r²SCAN+D4 run on NbVO5 (P21/m) finished: volume = 13.0 Å3/atom
DFT (PBE) run on orthorhombic Ga2RuCe (Cmcm, #63) finished: volume = 18.9 Å3/atom
DFT (r2SCAN) run on SrGd2Al2O7 (I4/mmm) finished: volume = 11.3 Å3/atom
DFT (r2SCAN) run on tetragonal Cu2Pd3MoH (P4/mmm, #123) finished: volume = 12.2 Å3/atom
r²SCAN+rVV10 run on cubic La3CaON3 (I-43m, #217) finished: volume = 17.4 Å3/atom
DFT (r2SCAN) run on monoclinic Bi2Ni (C2/m, #12) finished: volume = 24.1 Å3/atom
r²SCAN+rVV10 run on tetragonal In5Sb4Te (I-4, #82) finished: volume = 36.2 Å3/atom
r²SCAN+rVV10 run on orthorhombic AgGe2SbTe4 (Cmmm, #65) finished: volume = 27.0 Å3/atom
r²SCAN+rVV10 run on orthorhombic WLuN3 (Pna21, #33) finished: volume = 11.6 Å3/atom
r²SCAN+rVV10 run on Pb2SeBr2 (P-3m1) finished: volume = 32.6 Å3/atom
DFT (r2SCAN) run on tetragonal FeV2H2 (I4/mmm, #139) finished: volume = 9.1 Å3/atom
DFT (r2SCAN) run on cubic CdRbSb (P213, #198) finished: volume = 38.2 Å3/atom
DFT (r2SCAN) run on AgCl (Pm-3m) finished: volume = 19.6 Å3/atom [measured: AgCl (Fm-3m): volume = 21.33 Å³/atom (diffraction)]
DFT (r2SCAN) run on tetragonal Mg3SrGe (I4mm, #107) finished: volume = 26.0 Å3/atom
DFT (r2SCAN) run on cubic Hf4C3N (Pm-3m, #221) finished: volume = 12.3 Å3/atom
DFT (r2SCAN) run on LaCuGe2 (Cmcm) finished: volume = 20.1 Å3/atom
DFT (r2SCAN) run on orthorhombic Pd3LiH2 (Cmmm, #65) finished: volume = 10.6 Å3/atom
DFT (r2SCAN) run on monoclinic Hf2NaS4 (P2/m, #10) finished: volume = 22.2 Å3/atom
r²SCAN+U run on CoAsO4 (I41md) finished: volume = 8.9 Å3/atom
r²SCAN+rVV10 run on CaNi2B2 (I4/mmm) finished: volume = 12.2 Å3/atom
rev-vdW-DF2 run on rhombohedral Bi2CaBr2 (R-3m, #166) finished: volume = 36.0 Å3/atom
DFT (PBEsol) run on tetragonal AlHg2Li2 (I4mm, #107) finished: volume = 17.2 Å3/atom
r²SCAN+D4 run on PSCl (Cm) finished: volume = 28.3 Å3/atom
DFT (r2SCAN) run on triclinic WKB3O8 (P1, #1) finished: volume = 13.5 Å3/atom
DFT (r2SCAN) run on orthorhombic NiSi2P3 (Cmc21, #36) finished: volume = 17.2 Å3/atom
DFT (r2SCAN) run on AcNi2Sb2 (P4/nmm) finished: volume = 21.2 Å3/atom
DFT (r2SCAN) run on rhombohedral Au2Sr3Te2 (R-3m, #166) finished: volume = 32.6 Å3/atom
r²SCAN+rVV10 run on monoclinic Hf2Sc3Se6 (C2/m, #12) finished: volume = 21.3 Å3/atom
DFT (r2SCAN) run on monoclinic LaCCl (C2/m, #12) finished: volume = 24.2 Å3/atom
r²SCAN+D4 run on monoclinic AuSeCl (P21/c, #14) finished: volume = 26.0 Å3/atom
r²SCAN+rVV10 run on rhombohedral GaMgCaP2 (R-3m, #166) finished: volume = 21.2 Å3/atom
r²SCAN+rVV10 run on NaLi2AlF6 (R-3) finished: volume = 10.2 Å3/atom